Compound, Symmetry, Case, Method, Remark, Volume [Å³ per atom], experiment
CaLaFe₂C₂, "Imma, orthorhombic", -, PET-OMat-S (machine-learned potential), -, 17.2, -
MgCdInBi, "Pmmm, orthorhombic", under uniaxial strain of -1.6% in the [001] direction, r2SCAN, -, 25.3, -
TaP, "Pnma, orthorhombic", -, HISS, -, 15.8, -
ordered Ba₀.₅Ca₀.₅Se, "R-3m, rhombohedral", -, LDA, -, 29.1, -
Ba₂LaTaO₆, "R-3, rhombohedral", -, vdW-DF, -, 17.1, -
ordered In₀.₆₂₅Al₀.₃₇₅P, "Cm, monoclinic", -, MACE-MPA-0 (machine-learned potential), -, 24.2, -
ordered Sn₀.₁₂₅Si₀.₃₇₅Ge₀.₅, "P-43m, cubic", -, SOGGA11, -, 22.8, -
VP, "P6₃/mmc, hexagonal", initialized in the wurtzite phase, PBEsol, -, 16.0, volume 13.62 Å³/atom (diffraction)
K₂PbCl₆, "P-3m1, trigonal", -, r2SCAN, -, 29.2, -
LiGaTe₂, "R-3m, rhombohedral", -, HSE06, -, 24.5, -
HfCuGe, P-6m2, -, optB88-vdW, -, 16.1, -
Sc₃Pd₂Ni, "P4/mmm, tetragonal", -, mBEEF, -, 17.2, -
CsNaMg2P2, P4mm, -, PBEsol, -, 26.3, -
Al₃PSb₂, "I-4m2, tetragonal", under 6 GPa, LAK, -, 25.0, -
CsRb₂AuF₄, "Imm2, orthorhombic", -, HSE06, -, 22.9, -
RuAl₂, "I4/mmm, tetragonal", -, LDA, -, 13.4, -
Al₄SeS₃H₄, "P1, triclinic", -, HSE06+D3(BJ), -, 18.8, -
rhombohedral MoS₂, -, under uniaxial strain of +1% in the [1-100] direction, LDA+SOC, -, 17.0, unstrained MoS2 (R3m): volume 17.68 Å³/atom (diffraction)
HfTiSn₂S₄Se₄, "P1, triclinic", -, rVV10, doubtful: it relaxed to a cell whose proportions differ from the given one's by over 8%, 24.6, -
LiZrIrSn, "F-43m, cubic", -, TM, -, 16.6, -
K2AgPO4, I-42m, -, PET-MAD-S 1.6 (machine-learned potential), -, 16.7, -
Ru, "R-3m, rhombohedral", -, PBEsol, -, 13.4, Ru (P63/mmc): volume 13.57 Å³/atom (diffraction)
MgHgZnCdTe₄, "Cm, monoclinic", -, HSE06, -, 33.3, -
RbBa₂TlI₆, "R3, rhombohedral", -, PBEsol, -, 51.1, -